DFT results

With DFT (PBEsol), we obtain for the (100) surface of TaNb2Ru5 [Pbam] (13.5 Å film) a vacuum work function of 4.27 eV.
Calculations on SrCaAuO<sub>2</sub>Cl [P2/m] with SevenNet-l3i5 (machine-learned potential) yield a G<sub>Hill</sub> of 17.91 GPa, an aggregate Young's modulus Y (VRH) of 48.50 GPa, a Γ-point frequency of the computational cell's topmost phonon branch of 524.1 cm^-1, an energy relative to the composition-weighted average of Ca<sub>2</sub>AuO<sub>2</sub>Cl and Sr<sub>2</sub>AuO<sub>2</sub>Cl in their R-3m forms of 8.238 meV atom⁻¹, a Poisson's ratio (Hill) of 0.354 and an isotropic aggregate V<sub>P</sub> of 3.923 km/s.
Calculations on a TiPt<sub>7</sub>(100) slab [I4/mmm] (film 3.9 angstroms in thickness) with DFT-LDA yield a vacuum work function of 5.60 eV.
Experimentally, CdTe (P63mc) has a band gap of 1.47 eV (film, UV-Vis absorption). With RS-DDH, we obtain for Cd-site Zn (Zn<sub>Cd</sub>) in wurtzite CdTe (1-in-18 replacement) a calculated widest band gap in the vicinity of the Fermi level of 1.625 eV and a calculated HOMO-LUMO energy gap ΔE<sub>HL</sub> of 1.625 eV.
With HSE06+D3, we obtain for a 2D sheet of Po<sub>2</sub>Bi<sub>2</sub>S [R-3m] (1L nanosheet) an average nearest-neighbor distance of 3.039 Å, a geometric thickness (center to center of the outermost atoms) of 7.114 Å and a lattice constant a of 4.285 Å.
Measurements on RbHS (R-3m) find a formation enthalpy of -62.4 kcal/mol (298 K). Calculations on RbHS [P21/m] with DFT (r2SCAN) yield a ΔE<sub>f</sub> of -0.92 eV/atom.
With r²SCAN+rVV10, we obtain for a 2D sheet of GeSSe [Pmm2] (2 layers thick) (remark: doubtful) a VBM depth below vacuum of 4.44 eV.
Calculations on a LaNb<sub>2</sub>Al<sub>4</sub>(100) slab [I4/mmm] (film 3.5 angstroms in thickness) with DFT (r2SCAN) yield a vacuum work function of 4.38 eV.
With DFT (r2SCAN), we obtain for Sr<sub>4</sub>AsPClBr [P2/m] an average volume per atom of 31.7 Å³ per atom.
Calculations on a 2D sheet of WMoS<sub>3</sub>Se [C2/m] (3 layers thick) with rVV10 (remark: doubtful) yield an E<sub>vac</sub> − E<sub>CBM</sub> of 4.16 eV.
With DFT (PBEsol), we obtain for Ta-site Ge (Ge<sub>Ta</sub>) in KTaO<sub>3</sub> [Pm-3m] (1-in-7 replacement) a ΔE<sub>sub</sub> of 6.64 eV.
With r²SCAN+D4, we obtain for Br substituting for N in rock-salt GaN [Fm-3m] (1 in 27) a ΔE<sub>sub</sub> of 5.50 eV.
Calculations on a VCu<sub>2</sub>(11-20) slab [P6/mmm] (film 8.3 angstroms in thickness) with OFR2 yield a calculated E<sub>g</sub> of 0.00 eV.
With rMS-RPBEl, we obtain for Y<sub>2</sub>Sc<sub>4</sub>As<sub>3</sub>Te<sub>3</sub> [P-1] a density of states within about 0.4 eV of the Fermi energy of 0.426 states/eV per atom.
Calculations on ZrCuAl [P-6m2] with DFT (r2SCAN) yield an average volume per atom of 16.8 Å³ per atom.
With DFT (r2SCAN), we obtain for a neutral Ni vacancy (next to 1 Ca and 11 Ni) in CaNi8 [I4/mmm] (27-atom cell) a mean outward displacement of first-shell atoms from the defect site of -0.029 Å and a largest host-atom relaxation distance of 1.234 Å.
Calculations on an YScSn(001) slab [P4/nmm] (film 8.1 angstroms in thickness) with DFT (PBEsol) yield a density of states within about 0.2 eV of the Fermi energy of 0.534 states/eV per atom.
With DFT (r2SCAN), we obtain for In<sub>3</sub>AlGa<sub>2</sub>As<sub>3</sub>Sb<sub>3</sub> [P31m] a shear sound speed (polycrystalline) of 2.400 km/s and a Debye temperature Θ<sub>D</sub> from the average sound velocity of 259.5 K.
Calculations on a SrCu<sub>2</sub>Si<sub>2</sub>(100) slab [I4/mmm] (film 4.1 angstroms in thickness) with hybrid DFT (HSE06) (remark: doubtful: it includes the strain energy of another functional's geometry) yield a surface energy σ of 1.07 J/m2.
Calculations on Hf<sub>3</sub>TiW<sub>4</sub>As<sub>8</sub> [Cm] with PET-OMAD-S (machine-learned potential) yield a shear sound speed (polycrystalline) of 2.668 km/s and a Debye temperature Θ<sub>D</sub> from the average sound velocity of 341.3 K.
Calculations on Be<sub>2</sub>HgZnTe<sub>4</sub> [P3m1] with hybrid DFT (HSE06) yield a lattice constant a of 4.208 Å, a unit-cell parameter c of 14.10 Å, a mass density of 6.101 g/cm³, an average nearest-neighbor distance of 2.541 Å and a shortest interatomic contact of 2.435 Å.
With DFT (PBEsol), we obtain for LaRh<sub>2</sub> [P6<sub>3</sub>/mmc] a density of states within about 0.4 eV of the Fermi energy of 0.710 states/eV per atom.
With MS-PBEl, we obtain for a MgLaCuZn(110) slab [F-43m] (film 4.9 angstroms in thickness) a density of states within about 0.2 eV of the Fermi energy of 0.731 states/eV per atom.
Calculations on Pb substituting for Bi (site 3 of 3) in BiTeO4 [P1] (1 in 8) with DFT-LDA (remark: doubtful: it includes the strain energy of another functional's geometry) yield a ΔE<sub>sub</sub> of 1.35 eV.